## alpha-manganese sulfide (space group Fm3̄m), single point on the r2SCAN geometry
G₀W₀@r2SCAN results
theoretical electronic band gap: 2.88 eV

## Tl-2212 (Tl-2212)
r2SCANh results
theoretical electronic band gap: 0.77 eV

## LiGaS2 (space group Pna21), on the r2SCAN structure
G₀W₀@r2SCAN results
theoretical electronic band gap: 4.92 eV
observed: band gap = 4.15 eV

## Pb₂Nb₂O₃(SeO₃)₄ (space group C2/c)
HSE06+D3 results
theoretical electronic band gap: 3.90 eV
observed: Pb2Nb2O3(SeO3)4 (monoclinic): band gap = 3.15 eV

## Zn₃In₂S₆ (space group P3m1)
vdW-DF3-opt2 results
theoretical electronic band gap: 0.00 eV
observed: band gap = 2.74 eV (powder, diffuse reflectance)

## titanium oxybromide (space group Pmmn), at the r2SCAN+U+rVV10 geometry
G₀W₀@r2SCAN+U with spin-orbit coupling results
theoretical electronic band gap: 2.07 eV
observed: band gap = 1.65 eV (bulk)

## monoclinic lanthanum phosphate
PBE+D3 results
theoretical electronic band gap: 4.70 eV
observed: optical gap = 8.0 eV (host exciton creation energy near 10 K)

## α-tin selenide (space group Pnma), after r2SCAN+rVV10 structural relaxation
PBE0 results
theoretical electronic band gap: 1.60 eV
observed: band gap = 0.9 eV (Pnma, indirect)